cubic SnSi7 (space group P-43m), C(Si) center (next to 3 Si and 1 Sn), 1-in-28 replacement / BLYP / computed width of the largest electronic gap close to EF 0.318 eV / computed HOMO-LUMO energy gap ΔEHL 0.318 eV
monoclinic ScInNb2O8 (space group P2) / PBE / computed width of the largest electronic gap close to EF 3.332 eV / computed HOMO-LUMO energy gap ΔEHL 3.332 eV
orthorhombic PtF4 (space group Fdd2) / HSE06@PBE / computed minimum vertical band gap 3.222 eV
triclinic Ga6N3P2As (space group P1), V(Ga)^{0} center (site 1 of 6), 24-atom supercell, elemental reference states / PBE (remark: doubtful: it includes the strain energy of another functional's geometry) / defect formation enthalpy ΔHf 1.14 eV
monoclinic MnHgSe2 (space group Cm), Cr(Mn) center, 1-in-8 replacement / PBE / cell parameter a 7.376 Å / unit-cell edge length b 4.301 Å / c-axis lattice parameter 7.360 Å / average distance from the dopant site to its 4 nearest neighbors 2.530 Å / lattice volume change on a per-atom basis -0.212 %
double perovskite Cs2NaInCl6 / HSE06@PBE / computed minimum vertical band gap 4.467 eV [measured: optical gap 4.9 eV (powder, UV-vis absorption)]
trigonal GaBP2 (space group P3m1) / PBE / average electron effective mass 0.32 m_e
ZrScBC2 (space group Cmcm) / r2SCAN / volumetric mass density 4.768 g/cm³ / mean nearest-neighbor separation 1.796 Å / cell parameter a 4.718 Å / unit-cell edge length b 10.69 Å / c-axis lattice parameter 4.721 Å / mean bond length at the Sc site for 5-fold coordination 2.338 Å
monoclinic GeSi2 (space group C2/m), V(Ge)^{0} center, calculated in a cell of 36 atoms / optB86b-vdW (remark: doubtful) / net magnetic moment of the simulation cell (spin only) 0.352 μ_B / largest on-site spin moment 0.040 μ_B
cubic TiNbRu2 (space group Fm-3m), Ag(Ru) center, 1-in-16 replacement / PBE / cell parameter a 6.275 Å / average distance from the dopant site to its 8 nearest neighbors 2.766 Å / lattice volume change on a per-atom basis 0.915 %
monoclinic W2SSe3 (space group P2/m), free-standing 2D crystal, layer count 2 / PBE / valence band maximum below the vacuum level 5.12 eV
Heusler Ni2MnSn (space group Fm-3m), (110)-oriented surface, 6.4 Å thin film / PBE / total magnetic moment per atom 1.13 Bohr magnetons per atom